First-principles data

With HSEsol, we obtain for cubic CoLaO3 (under 2.5 GPa pressure) (remark: doubtful) a maximum local spin moment of 0.007 μB.
With EDIP (force field), we obtain for 3C-CSi (biaxially strained by -3% in the (111) plane) a strain energy per atom of 31.04 meV/atom and a mean in-plane stress σ∥ (positive = tensile) of -16.59 GPa.
With MEAM (force field), we obtain for MnFeNi6 (P4/mmm) (+1.2% biaxial strain in the (001) plane) a cell volume per atom of 11.4 Å³ per atom.
With GFN1-xTB (tight binding), we obtain for Ga3N4Sc (No. 221) a cell volume per atom of 9.8 Å³ per atom.
Calculations on γ-Cu5Zn8 ((001) plane strained biaxially by +1%, remaining dimensions unchanged) with PBE yield a ⟨dNN⟩ of 2.562 Å, a shortest center-to-vertex distance in the Cu coordination polyhedron of 2.552 Å and a largest Cu–ligand distance in the first coordination shell of 2.856 Å.
Calculations on rock-salt CTa with PBEsol yield a cell volume per atom of 10.9 Å³ per atom. Measurements on it find a volume of 11.04 Å³/atom (diffraction).
With LDA, we obtain for Ge3KP3 (No. 26) (biaxially strained by -1.2% in the (001) plane) a largest Ge–ligand distance in the first coordination shell of 2.502 Å and a relative change in the (001) interplanar spacing of 0.721 %.
With PW91, we obtain for TaNb3C2N2 (C2/m) a calculated band gap Eg of 0.00 eV.
Calculations on BiVO4 (P-4m2) with PBE yield a cell volume per atom of 12.4 Å³ per atom. Measurements on BiVO4 (Pbcn) find a volume of 13.46 Å³/atom (diffraction).
With MACE-MPA-0 (machine-learned potential), we obtain for In3PAsBi (Pm) a G_VRH of 13.95 GPa, a Young's modulus E in the Hill approximation of 37.93 GPa, a Hill-averaged Poisson ratio of 0.360, a vL (polycrystal) of 3.330 km s⁻¹, an isotropic aggregate VS of 1.558 km s⁻¹ and an elastic Debye temperature θD of 164.9 K.
With r²SCAN, we obtain for fluorite-type Al2Cu (No. 225) ((001) plane strained biaxially by -3%, remaining dimensions unchanged) (remark: without LO-TO splitting) a highest optical phonon frequency at Γ of 337 cm^-1.
With optB88-vdW, we obtain for HfTe2 (No. 164) (-1.5% strain applied along the [1-100] axis) a cell volume per atom of 31.4 Å³ per atom.
Calculations on WMoSSe3 (Cm) (-1.6% biaxial strain in the (100) plane) with PBE+D3(BJ) yield a cell volume per atom of 18.7 Å³ per atom.
With r²SCAN, we obtain for Na4MoWO8 (F-43m) (-1.2% uniaxial strain along [110]) a strain energy per atom of 0.556 meV/atom and a σ_uniaxial (tensile > 0) of -1.069 GPa.
With PBEsol, we obtain for Al3Au (No. 225) (remark: doubtful) a density of electronic states g(E) within roughly 0.2 eV on either side of the Fermi level of 0.333 states/eV per atom.
Calculations on CdHgTe2 (No. 156) (-3% [11-20] uniaxial strain, lateral dimensions fixed) with PBEsol yield a strain energy per atom of 6.293 meV/atom and a σ_uniaxial (tensile > 0) of -1.916 GPa.
With r²SCAN, we obtain for S3SeSn2 (No. 44) an effective mass of electrons of 0.39 mₑ.
With LDA, we obtain for galena (PbS) (No. 225) a cell volume per atom of 25.1 Å³ per atom. In the lab, PbS (Fm-3m) shows a volume of 26.15 Å³/atom (diffraction).
Calculations on ClMn2N (No. 156) (opposite spins on successive (11-20) layers) with PBEsol yield a magnetic moment of 0.00 μ_B/atom.
Calculations on Pb2W (No. 180) with r²SCAN yield a cell volume per atom of 21.9 Å³ per atom.
Calculations on NTi (biaxially strained by -1% in the (110) plane) with RPBE yield a density of electronic states g(E) within roughly 0.2 eV on either side of the Fermi level of 0.433 states/eV per atom, a Fermi-surface average of vF of 6.878 10⁵ m/s, a strain energy per atom of 3.411 meV/atom and a mean in-plane stress σ∥ (positive = tensile) of -5.628 GPa.
Calculations on I2NbO (No. 5) (-3% [001] uniaxial strain, lateral dimensions fixed) with MACE-MPA-0+D3(BJ) (machine-learned potential) yield a strain energy per atom of 5.931 meV/atom and a σ_uniaxial (tensile > 0) of -2.320 GPa.
Calculations on corundum-type Ga2O3 (biaxially strained by -1.6% in the (0001) plane) with MACE-MPA-0 (machine-learned potential) yield a cell volume per atom of 9.8 Å³ per atom. When unstrained Ga2O3 (C2/m) is measured, the volume is 10.44 Å³/atom (273 K, diffraction).
With PBE, we obtain for PY (No. 225) a cell volume per atom of 22.9 Å³ per atom. Experimentally, it has a volume of 22.69 Å³/atom (diffraction).
Calculations on alpha-BeO (biaxially strained by +1.2% in the (0001) plane) with PBE yield a static relative permittivity of 7.6. In experiments on unstrained BeO (P63mc), the static permittivity is 6.7 (at 1 GHz).
With PBE0, we obtain for a sheet of Fe2SSe (+1.5% uniaxial strain along a shortest lattice vector) a calculated band gap Eg of 0.00 eV.
Calculations on an isolated sheet of MoS4W (in the unit cell of WMoSe4) with HSE06@PBE yield a calculated band gap Eg of 1.34 eV.
Calculations on CsCl-type CuZr (biaxially strained by -1.5% in the (111) plane) with LDA (remark: without LO-TO splitting) yield a highest optical phonon frequency at Γ of 176 cm^-1.
With PBE, we obtain for Mg7Ta (No. 225) (+1% strain applied along the [001] axis) a strain energy per atom of 0.231 meV/atom and a σ_uniaxial (tensile > 0) of 0.374 GPa.
With PET-OMat-S (machine-learned potential), we obtain for PtSi4Ti2V (No. 6) (under 4 GPa pressure) a cell volume per atom of 14.3 Å³ per atom.
With PBE, we obtain for Mg3N2O8 (P21/c) a mass per unit volume of 2.676 g/cm³, a ⟨dNN⟩ of 1.533 Å, a cell parameter a of 4.671 Å, a b of 8.420 Å, a length of lattice vector c of 8.591 Å and a lattice angle β of the conventional cell of 122.8 deg.
With HSE06, we obtain for BiLi2NbO6 (No. 146) a calculated band gap Eg of 0.40 eV.